{"compound": "ScGaO3", "space_group": "R3c", "method": "r²SCAN", "calculated band gap [eV]": 4.20}
{"compound": "BaSrHfTiO₆", "space_group": "Pmmm", "method": "HSE06", "calculated band gap [eV]": 3.93}
{"compound": "BiSbS₃", "space_group": "R3m", "method": "GW (G₀W₀@PBE)", "calculated band gap [eV]": 0.88}
{"compound": "ordered GaP₀.₂As₀.₈", "space_group": "Cm", "system": "using the In₅PAs₄ cell parameters", "experiment": "unstrained GaP0.2As0.8 (alloy, F-43m): band gap 1.62 eV (300 K)", "method": "HSE03", "calculated band gap [eV]": 0.00}
{"compound": "AgSbSe2", "space_group": "P3m1", "experiment": "AgSbSe2 (Fm-3m): band gap 0.58 eV (298 K)", "method": "GW (G₀W₀@PBE)", "calculated band gap [eV]": 0.66}
{"compound": "Ba₃Y₂O₅F₂", "space_group": "I4/mmm", "method": "LAK", "calculated band gap [eV]": 3.92}
{"compound": "Co₂Si", "space_group": "P6₃/mmc", "system": "at 16 GPa", "experiment": "Co2Si (Pnma) at ambient pressure: band gap 0 eV (metallic, no gap)", "method": "PBEsol", "calculated band gap [eV]": 0.00}
{"compound": "YB₃O₆", "space_group": "Ibam", "system": "+1.2% isotropic strain within the (100) plane", "method": "r²SCAN", "calculated band gap [eV]": 5.58}
{"compound": "Tl₂Ga₂SSe₃", "space_group": "P3m1", "method": "HSEsol", "remark": "doubtful: the step to a band edge, which was taken from another method's bands, may not hold here", "calculated band gap [eV]": 0.55}
{"compound": "Sn₅ZnO₆", "space_group": "Pmm2", "method": "LDA", "calculated band gap [eV]": 0.18}
{"compound": "TlSe-type In₀.₅Ga₀.₅Se", "system": "+1.5% biaxial (110) strain at constant perpendicular cell length", "method": "r²SCAN", "remark": "doubtful: the gap is so narrow that the bands may be crossed or inverted", "calculated band gap [eV]": 0.13}
{"compound": "YNbPdZn", "space_group": "Pm", "method": "PBE", "calculated band gap [eV]": 0.00}
{"compound": "ZrSnS₂Se₂", "system": "2D slab, -1% in-plane biaxial strain", "method": "RPBE", "calculated band gap [eV]": 0.00}
{"compound": "beta-Si₃N₄", "space_group": "P6₃/m", "system": "+0.5% [0001] uniaxial strain", "experiment": "unstrained Si3N4 (amorphous): band gap 5.0 eV (298 K)", "method": "PBEsol", "calculated band gap [eV]": 4.03}
{"compound": "MoSeTe", "space_group": "P-6m2", "system": "+1.5% uniaxial strain along [1-100]", "method": "HSE06", "calculated band gap [eV]": 0.83}
{"compound": "NaSbBr₂Cl₂", "space_group": "Pm", "system": "+3% isotropic strain within the (100) plane", "method": "LDA", "calculated band gap [eV]": 1.50}
{"compound": "Y₃ScO₆", "space_group": "R3̄", "method": "PW91", "calculated band gap [eV]": 4.66}
{"compound": "Pb₂TiSiO₆", "space_group": "P4/mmm", "method": "vdW-DF-C09", "calculated band gap [eV]": 1.06}
{"compound": "CaBaTi₂O₆", "space_group": "P4mm", "method": "PBEsol", "calculated band gap [eV]": 1.74}
{"compound": "Ba₂SrTi₃O₉", "space_group": "Cmmm", "system": "at 12 GPa", "method": "GLLB-SC", "calculated band gap [eV]": 3.95}
{"compound": "KAlZr2O6", "space_group": "Amm2", "system": "started as Cm", "method": "HSE06@PBE", "calculated band gap [eV]": 4.81}
{"compound": "Sn2Si4C5Ge", "space_group": "Pm", "method": "vdW-DF-cx", "calculated band gap [eV]": 0.00}
{"compound": "LuAg₂RuO₄", "space_group": "C2/m", "method": "r²SCAN", "calculated band gap [eV]": 0.00}
{"compound": "rock salt SrS", "experiment": "band gap 4.1 eV", "method": "HSE06", "calculated band gap [eV]": 3.97}